InAl2P3 (space group P3m1) / GFN1-xTB (tight binding) / elastic tensor component C44 27.20 GPa
NbW2MoS8 (space group P3m1) / rVV10 / calculated band gap 0.00 eV
HfGe2SiO8 (space group P3) / DFT-PBEsol / ρ 3.445 g/cc / nearest-neighbor distance averaged over all atoms 1.705 Å / a 5.315 Å / c-axis length 9.454 Å / ⟨d⟩ from the Hf site to its 4 NNs 1.929 Å
ReO3-type WO₃ / DFT-PBEsol / heat of formation -2.14 eV atom⁻¹; vs expt.: formation enthalpy -843 kJ/mol (ReO3 type)
intermetallic BaCaGa₂Bi₂ (space group P2/m) / PET-MAD-S 1.6 (machine-learned potential) / mean atomic volume 31.4 Å3/atom
tantalum titanium vanadium carbide Ta₂TiVC₄ (space group Pmmm) / PET-OMat-S (machine-learned potential) (remark: without LO-TO splitting) / highest Γ-point phonon frequency 732 cm⁻¹
B2 TiPt / DFT-PBEsol (remark: doubtful) / average Fermi velocity 4.009 10⁵ m/s
niobium tantalum vanadium oxide Nb₂TaVO₈ (space group Cmm2) / DFT-PBEsol (remark: not the ground state) / magnetization M 0.26 μB per atom
Cd₂HgS₂Se (space group P3m1), biaxial ε_∥ = +0.8%, (0001) plane / Stillinger-Weber (force field) / lowest zone-center optical phonon frequency (negative if imaginary) 54.70 cm⁻¹
SnZrS₂Se₂ (space group P2/m) / PBE+D3(BJ) / mean atomic volume 23.7 Å3/atom
indium gallium arsenide InGa₂As₃ (space group I4̄m2) / DFT (LDA) (remark: doubtful) / isotropic shear modulus μ (Hill approximation) 36.28 GPa / Hill-averaged Young's modulus 91.93 GPa / elastic tensor component C11 119.7 GPa / elastic tensor component C12 29.11 GPa / elastic tensor component C13 48.21 GPa / elastic tensor component C33 100.9 GPa
SrPbAsBr (space group Pmm2) / PBEsol+D3(BJ) (remark: doubtful: the gap is so narrow that the bands may be inverted) / direction-averaged hole mass m_h (harmonic mean) 0.784 m_e
bcc Fe / DFT-PBE / magnetization M 2.19 μB per atom; vs expt.: saturation moment per atom 2.2 μB (bcc)
Al₂SeS, two-dimensional structure / DFT-PBEsol / calculated smallest valence-to-conduction band gap at the same k-point 2.629 eV
intermetallic Ta₃Re₇ (space group P3m1) / DFT-PBEsol / mean atomic volume 15.6 Å3/atom
CuZr (space group Cm), +1% biaxial strain in the (001) plane, other dimensions held / DFT (r2SCAN) / electronic density of states near the Fermi level (within about 0.2 eV) 0.910 states/eV per atom / energy relative to the unstrained structure 2.828 meV/atom / mean biaxial stress (tension positive) 2.648 GPa
platinum sulfide PtS₂ (space group P3̄m1) / PBE+D3(BJ) / isotropic shear modulus μ (Hill approximation) 49.35 GPa / Hill-averaged Young's modulus 116.7 GPa / elastic tensor component C11 231.2 GPa / elastic tensor component C12 65.09 GPa / elastic tensor component C13 31.71 GPa / elastic tensor component C33 38.78 GPa
NaLaTe2 (space group R-3m) / MACE-MPA-0+D3(BJ) (machine-learned potential) / elastic tensor component C44 18.89 GPa / Poisson's ratio ν_H in the Hill approximation 0.234 / longitudinal acoustic velocity (polycrystalline average) 3.170 km/s / speed of sound (shear waves, polycrystal) 1.868 km/s / Θ_D (elastic) 192.1 K
zinc tantalum oxide ZnTa₂O₆ (space group P4₂/mnm), uniaxial strain ε = -1.6% along [110] / DFT-PBE / strain averaged over the two transverse directions 0.291 %
Mo₂S₃Te (space group P3m1), uniaxial strain ε = +0.5% along [112̄0] / hybrid DFT (HSE06) / calculated smallest valence-to-conduction band gap at the same k-point 1.121 eV
L10 TiAl, uniaxial strain ε = -1% along [100] / MACE-MPA-0 (machine-learned potential) / mean atomic volume 16.1 Å3/atom
W3ZrS4Se4 (space group P-6m2), +2.4% biaxial strain in the (0001) plane, other dimensions held / GFN1-xTB (tight binding) (remark: doubtful: it relaxed to a cell whose proportions differ from the given one's by over 8%) / energy relative to the unstrained structure 12.57 meV/atom / mean biaxial stress (tension positive) 4.363 GPa
HfZrTiN3 (space group P-6m2), +1% biaxial strain in the (0001) plane / PET-OMAD-S (machine-learned potential) / energy relative to the unstrained structure 3.644 meV/atom / mean biaxial stress (tension positive) 5.338 GPa
indium sulfide InS, two-dimensional structure / DFT-PBE / lowest zone-center optical phonon frequency (negative if imaginary) 42.83 cm⁻¹
AlB2-type TaB₂ (space group P6/mmm) / vdW-DF-cx / lowest zone-center optical phonon frequency (negative if imaginary) 411.4 cm⁻¹
intermetallic Sc₃HfIr₈ (space group R3m) / r2SCAN+SOC / electronic density of states near the Fermi level (within about 0.4 eV) 0.772 states/eV per atom
manganese selenide MnSe (space group P6₃/mmc), cell parameters taken from NiSe / AM05 / magnetization M 1.40 μB per atom
iridium molybdenum oxide IrMoO₅ (space group Amm2), biaxial ε_∥ = -1.2%, (001) plane / rSCAN / electronic density of states near the Fermi level (within about 0.2 eV) 0.235 states/eV per atom
strontium iron nickel oxide Sr₂FeNiO₆ (space group Fm3̄m) / DFT (LDA) / electronic density of states near the Fermi level (within about 0.2 eV) 0.492 states/eV per atom / spin polarization near E_F -58.35 % / highest spin magnetic moment among all atomic sites 2.493 μB
PbCdSSe (space group R3m) / DFT-PBEsol / ρ 7.487 g/cc / nearest-neighbor distance averaged over all atoms 2.815 Å / a 4.075 Å / c-axis length 19.92 Å / ⟨d⟩ from the Cd site to its 6 NNs 2.784 Å
Si₃Ge₂Sn (space group P3m1), +3.6% (0001) biaxial strain, out-of-plane dimension fixed / GFN1-xTB (tight binding) (remark: without LO-TO splitting) / highest Γ-point phonon frequency 352 cm⁻¹
scandium copper aluminum oxide ScCu₂AlO₄ (space group C2/m) / DFT-PBEsol / shortest Cu–neighbor distance in the first coordination shell 1.845 Å / longest Cu bond length in the first coordination shell 1.846 Å